Sc2AlGaN4 (P3m1), -1.2% uniaxial strain along [1-100] / DFT (PBEsol) / volume per atom: 12.5 Å³/atom
GaP (I4mm), at 1.5 GPa / optB88-vdW / volume per atom: 18.5 Å³/atom [experiment: GaP (F-43m) at ambient pressure: volume 20.24 Å³/atom (diffraction)]
LiLaSb2O7 (I-4m2) / DFT (PBEsol) / directionally averaged hole effective mass (harmonic mean): 4.519 m_0
Sr5FeCr4O14 (P-3m1) / r2SCAN meta-GGA / net magnetization: 0.08 μB/atom
InGa3O6 (Cm), at 3 GPa / DFT (PBEsol) / average electron effective mass: 0.21 m_0
HfTi4NbC6 (P3m1) / WC / volume per atom: 10.5 Å³/atom
Sc2YN3 (I4/mmm) / PET-OMat-S (machine-learned potential) (remark: without LO-TO splitting) / highest Γ-point phonon frequency: 573 cm-1
TaMoTe4, 2D sheet / MS2 / work function: 5.11 eV
ordered Ga0.75Al0.25P (P-4m2) / DFT (PBEsol) / c33: 132.8 GPa / c44: 64.91 GPa / polycrystalline Poisson's ratio ν (Hill average): 0.250 / theoretical Vickers hardness (Hv, empirical model): 7.728 GPa / longitudinal wave velocity of the polycrystalline aggregate: 6.441 km/s / transverse acoustic velocity vT in polycrystalline form: 3.719 km/s
MoReS4, 2D sheet, +1% biaxial strain in its plane / DFT-LDA / average DOS within approximately ±0.2 eV of the Fermi level: 0.507 states/eV per atom / elastic strain energy: 2.171 meV per atom / mean in-plane 2D stress (positive = tensile): 1.118 N/m
ordered Mg0.5Zn0.5Te (R3m), -1.5% uniaxial strain along [11-20] / DFT (PBEsol) / cell parameter along the c axis: 21.91 Å / ρ: 4.707 g/cm^3 / mean nearest-neighbor separation: 2.665 Å / distance from zinc to the closest atom in its first coordination shell: 2.630 Å / longest center-to-vertex distance in the Zn coordination polyhedron: 2.675 Å / mean lateral strain ε_lat: 0.455 %
VMoAs2 (P-6m2) / DFT (PBE) / average DOS within approximately ±0.2 eV of the Fermi level: 1.024 states/eV per atom
Hf3NbO8 (P-4m2) / DFT (PBE) (remark: doubtful) / average DOS within approximately ±0.4 eV of the Fermi level: 0.261 states/eV per atom
In2Al5P7 (I-4m2) / GFN1-xTB (tight binding) / incompressibility: 70 GPa
HfSiC2 (P3m1) / DFT (PBEsol) / heat of formation: -0.09 eV per atom
GeSi2N4 (Pm), -1% uniaxial strain along [001] / HSE06@PBE / calculated band gap: 5.04 eV
antifluorite K2O, -0.8% uniaxial strain along [111] / DFT-LDA / min. optical phonon freq. at Γ (imag. as negative): 164.2 cm-1
NaYbSe2 (R-3m), -3% uniaxial strain along [1-100] / DFT (PBE) / volume per atom: 24.8 Å³/atom [experiment: unstrained NaYbSe2 (R-3m): volume 24.67 Å³/atom (298 K, diffraction)]
MoCo2 (Fd-3m) / EAM (force field) / longitudinal wave velocity of the polycrystalline aggregate: 5.451 km/s / transverse acoustic velocity vT in polycrystalline form: 2.779 km/s / Debye temperature from elastic constants: 393.9 K
rock-salt PbTe (Fm-3m) / B3PW91 / calculated smallest direct gap: 1.569 eV [experiment: smallest direct gap 0.32 eV (rocksalt, 300 K)]
BaSr2Ru3O9 (P4/mmm), -0.5% biaxial strain in the (100) plane / MACE-MPA-0 (machine-learned potential) / volume per atom: 12.8 Å³/atom
2H-MoTe2 (P63/mmc) / optB88-vdW / directionally averaged hole effective mass (harmonic mean): 1.355 m_0
InBiS2 (P-6m2) / DFT (PBE) / heat of formation: -0.13 eV per atom
Ba2SrTi3O9 (Cmmm) / revPBE / average electron effective mass: 0.58 m_0